DFT results

formula  symmetry  case  theory  remark  result  experiment
MoSSe  P-6m2  neutral Se vacancy, 24-atom cell, from the pure elements  PBE+D3(BJ)  -  defect formation energy 2.9 eV  -
Pt6GaSn  P4/mmm  -  DFT-PBE  -  cell length a 4.002 angstrom; length of lattice vector c 7.998 angstrom; crystallographic density Dx 17.62 g/cc; mean nearest-neighbor separation 2.791 angstrom; mean Ga–neighbor distance (12 nearest neighbors) 2.796 angstrom  -
Al3MgB8  P6/mmm  -  optB86b-vdW  doubtful: the k-mesh, or the interpolation on it, may be too coarse  density of states within about 0.4 eV of the Fermi energy 0.114 states/eV per atom  -
PtNiAl3  P3m1  -  MACE-MPA-0 (machine-learned potential)  -  formation energy -0.8 eV per atom  -
Ta6C5Si  -  (100) film, about 10 Å thick ({110} on the underlying cubic axes), with Nb for the outermost Ta  DFT-r2SCAN  -  density of states within about 0.2 eV of the Fermi energy 0.370 states/eV per atom  -
Li6SbAsO8  P2  neutral Li vacancy (site 4 of 6), 32-site supercell  DFT-PBEsol  -  total spin moment ms of the cell 0.970 μB; maximum spin magnetic moment on a single atom 0.220 μB  -
(001) orthorhombic nickel monogermanide surface  -  film 8.6 angstroms in thickness  DFT-PBEsol  -  density of states within about 0.2 eV of the Fermi energy 0.490 states/eV per atom  -
(110) AgAu5 surface  C2/m  film 10.9 angstroms in thickness  DFT-r2SCAN  -  theoretical Eg 0.0 eV  -
CuCo2  I4/mmm  -  DFT-PBE  -  lowest ω_opt(Γ) (< 0 if imaginary) 163.5 cm⁻¹  -
(11-20) IrPt surface  R-3m  film 5.5 angstroms in thickness  DFT-PBE  -  work function Φ 5.3 eV  -
Mg2SrSb2  P-3m1  Al substituting for Mg, on 1 of 12 sublattice sites  r²SCAN0  -  theoretical maximum gap around the Fermi energy 1.504 eV; theoretical gap between the highest occupied and lowest unoccupied levels 0.351 eV; total spin moment ms of the cell 0.999 μB; maximum spin magnetic moment on a single atom 0.082 μB  -
AgPb  -  (110) film, about 13 Å thick, with Li for the outermost Ag  DFT-PBE  -  density of states within about 0.2 eV of the Fermi energy 0.346 states/eV per atom  -
(010) NiIrSi2 surface  Pmc21  film 11.9 angstroms in thickness  DFT (LDA)  doubtful: it includes the strain energy of another functional's geometry  E_surf 3.2 J/m²  -
Ni3Sn  Pmmn  -  DFT-PBEsol  -  density of states within about 0.4 eV of the Fermi energy 0.790 states/eV per atom  -
(100) Pd2Ca2Ge surface  Fdd2  film 7.4 angstroms in thickness  DFT-PBEsol  -  E_surf 1.2 J/m²  -
Al2AsSb  P-4m2  Ge substituting for As, 1 in 8  DFT-PBEsol  -  cell length a 4.186 angstrom; length of lattice vector c 5.947 angstrom; average distance from the dopant site to its 4 nearest neighbors 2.474 angstrom; change in average atomic volume 0.137 %  -
TiVSi4  F222  (110) surface, 4.1 Å film  DFT-PBE  -  density of states within about 0.2 eV of the Fermi energy 0.669 states/eV per atom  -
SnPtS4  C2/m  -  PBE+D3(BJ)  -  formation energy -0.5 eV per atom  -
RuCoSi2  P21  (001) surface, 9.1 Å film  DFT-PBEsol  -  density of states within about 0.2 eV of the Fermi energy 0.482 states/eV per atom; maximum spin magnetic moment on a single atom 0.000 μB  -
PtNiCo2Si8  I4/mmm  -  DFT-PBE  doubtful: it includes the strain energy of another functional's geometry  formation energy -0.4 eV per atom  -
rock-salt zirconium mononitride  -  -  SevenNet-l3i5 (machine-learned potential)  -  mean atomic volume 12 Å³/atom  volume 11.99 Å³/atom (diffraction)
Ga4In4S3Se5  Pm  -  PBE+D3(BJ)  -  cell length a 6.649 angstrom; b-axis lattice constant 3.833 angstrom; length of lattice vector c 16.23 angstrom; crystallographic density Dx 4.934 g/cc; mean nearest-neighbor separation 2.483 angstrom; interaxial angle β in the conventional cell 90.32 degrees  -
(100) InSc2N3 surface  C2/m  film 13.6 angstroms in thickness  MACE-MPA-0 (machine-learned potential)  -  E_surf 1.0 J/m²  -
GaAs (gallium(III) arsenide)  -  (110) film, approx. thickness 8 Å, N instead of the outermost As  DFT-PBEsol  -  electron affinity χ 5.0 eV  -